Simulation summary

formula; space group; system; lab value; functional; remark; result
monoclinic Co3Pt2Ni4; #12; (100) slab, film 11.4 angstroms in thickness; -; r2SCAN meta-GGA; doubtful: it includes the strain energy of another functional's geometry; specific surface energy 2.28 J/m²
tetragonal TiFe2Al5; #139; -; -; GGA-PBEsol; doubtful: it relaxed to a cell whose proportions differ from the given one's by over 8%; "density of states within about 0.4 eV of the Fermi energy 0.852 states/eV per atom; DOS spin polarization near E_F -32.64 %; maximum local spin moment 0.706 μ_B"
trigonal Sc2Ir3Zn; #164; (10-10) slab, film 11.5 angstroms in thickness; -; GGA-PBEsol; -; work function Φ 3.87 eV
orthorhombic YSc2In3N6; #47; oxygen incorporated on the nitrogen sublattice (O_N) (next to 2 In and 4 Sc), 1/12 substitution; -; r2SCAN meta-GGA; -; "unit cell dimension a 3.275 angstrom; b-axis lattice constant 4.718 angstrom; c-axis length 9.849 angstrom; mean dopant–neighbour distance over the 6 closest atoms 2.363 angstrom; lattice volume change on a per-atom basis 0.733 %"
HfTiTa2Si2; Fmm2; -; -; r2SCAN meta-GGA; -; volume 17.2 A^3/atom
tetragonal FeRh4ZnPb2; #123; -; -; GGA-PBEsol; -; "density of states within about 0.4 eV of the Fermi energy 0.693 states/eV per atom; DOS spin polarization near E_F -52.82 %; maximum local spin moment 3.173 μ_B"
monoclinic PtV2Se6; #12; -; -; r²SCAN+D3(BJ); -; "density of states within about 0.2 eV of the Fermi energy 0.377 states/eV per atom; DOS spin polarization near E_F 60.67 %; maximum local spin moment 1.363 μ_B"
triclinic Zn4HgSeTe4; #1; -; -; PET-OMat-S+D3(BJ) (machine-learned potential); -; "polycrystalline shear wave velocity 1.824 km s⁻¹; Θ_D (elastic) 199.4 K"
L12-ordered Fe3Pt; -; nickel incorporated on the platinum sublattice (Ni_Pt), 1/8 substitution; -; BEEF-vdW; -; "density of states within about 0.4 eV of the Fermi energy 1.091 states/eV per atom; DOS spin polarization near E_F -59.75 %; net μ_spin per cell 68.25 μ_B; maximum local spin moment 2.756 μ_B"
hexagonal YScCS; #186; (11-20) slab, film 5.3 angstroms in thickness; -; PET-OMat-S (machine-learned potential); -; specific surface energy 1.53 J/m²
trigonal Ba3Au2Zn2As4; #164; cadmium incorporated on the gold sublattice (Cd_Au), 1/6 substitution; -; r2SCAN meta-GGA; -; substitutional energy 0.99 eV
WRhPtNi; I-4m2; neutral Ni-on-W antisite, 32-atom cell, from the pure elements; -; MS-B86bl; doubtful: it includes the strain energy of another functional's geometry; ΔE_f 1.03 eV
cubic PtGe2 (platinum digermanide); #225; (110) slab, film 10.6 angstroms in thickness; -; r2SCAN meta-GGA; -; work function Φ 4.78 eV
fergusonite calcium molybdate; -; germanium incorporated on the molybdenum sublattice (Ge_Mo), 1/4 substitution; undoped CaMoO4 (tetragonal scheelite, I41/a): band gap 4.5 eV (single crystal, optical absorption); GGA-PBEsol; -; "computed widest band gap in the vicinity of the Fermi level 3.002 eV; computed highest occupied to lowest unoccupied eigenvalue gap 0.000 eV"
TiRh3; Pm-3m; (111) surface, 6.6 Å film; -; HSEsol; doubtful: it includes the strain energy of another functional's geometry; specific surface energy 2.64 J/m²
tetragonal Ba2AgSbO6; #87; (100) slab, film 11.2 angstroms in thickness; -; HSE06 hybrid DFT; -; ionization potential 6.55 eV
tetragonal Mo3Si4; #139; neutral molybdenum vacancy (V_Mo) (14-fold site), 35 atoms per supercell; -; r²SCAN+SOC; -; density of states within about 0.4 eV of the Fermi energy 0.271 states/eV per atom
monoclinic tungstic oxide; #14; -; band gap 2.8 eV (n-type); DD-r²SCANH; -; "computed widest band gap in the vicinity of the Fermi level 3.517 eV; computed highest occupied to lowest unoccupied eigenvalue gap 3.517 eV"
orthorhombic CaV3Sb4; #69; germanium incorporated on the antimony sublattice (Ge_Sb) (6-fold site), 1/16 substitution; -; GGA-PBEsol; -; density of states within about 0.4 eV of the Fermi energy 0.710 states/eV per atom
rock-salt HfC; Fm-3m; F substituting for C, 1 in 16; -; HSE06 hybrid DFT; doubtful; substitutional energy -3.09 eV
WTiSi2C4; P3m1; (11-20) surface, 4.7 Å film; -; rev-vdW-DF2; -; computed energy gap 0.00 eV
LiZrSe2; P-3m1; (10-10) surface, 9.6 Å film; -; HSE06 hybrid DFT; -; density of states within about 0.2 eV of the Fermi energy 0.224 states/eV per atom
hexagonal Zr5Pb3; #193; magnesium incorporated on the lead sublattice (Mg_Pb), 1/12 substitution; -; MACE-MPA-0 (machine-learned potential); -; substitutional energy 1.14 eV
tetragonal Co3Si; #140; gallium incorporated on the silicon sublattice (Ga_Si), 1/8 substitution; -; HSE06 hybrid DFT; doubtful: it includes the strain energy of another functional's geometry; substitutional energy -0.57 eV